| compound | space group | system | functional | remark | result | experiment |
|---|---|---|---|---|---|---|
| MgAl2Se4 | I-4 | neutral Al interstitial, 35-atom cell | PBEsol | - | calculated widest gap near the Fermi level 1.063 eV; calculated gap between filled and empty levels 0.000 eV | - |
| Al$_6$Ge$_5$ | R-3c | - | PBEsol+D3(BJ) | - | calculated widest gap near the Fermi level 0.365 eV; calculated gap between filled and empty levels 0.365 eV | - |
| Ag$_2$S$_3$SeSnSr | P1 | neutral vacancy on the silver sublattice (VAg) (site 1 of 2), 32-atom supercell | HSE06 | - | calculated widest gap near the Fermi level 1.098 eV; calculated gap between filled and empty levels 0.000 eV | - |
| spinel zinc gallate | - | - | DD-RSH-CAM+SOC | - | calculated widest gap near the Fermi level 6.034 eV; calculated gap between filled and empty levels 6.034 eV | - |
| cubic zinc peroxide | - | magnesium substituting for zinc (MgZn), with 6.25% magnesium | GW (G0W0 from r2SCAN) | - | calculated widest gap near the Fermi level 5.088 eV; calculated gap between filled and empty levels 5.088 eV | ZnO2 (Pa-3): band gap = 4.6 eV (nanostructure, optical absorption) |
| BGa$_3$P$_4$ | P-4m2 | mercury substituting for gallium (HgGa) (site 2 of 2), substituted fraction x = 1/12 | HSE06 | doubtful | calculated widest gap near the Fermi level 0.651 eV; net spin moment of the cell 1 μB | - |
| As$_3$Ga$_2$In$_3$P$_2$ | Cm | - | rMS-RPBEl | - | calculated widest gap near the Fermi level 0.423 eV; calculated gap between filled and empty levels 0.423 eV | - |
| Ba5Bi2OSe | P4/mmm | Br substituting for Se, 1 in 4 | AM05 | - | calculated widest gap near the Fermi level 0.454 eV; calculated gap between filled and empty levels 0.000 eV | - |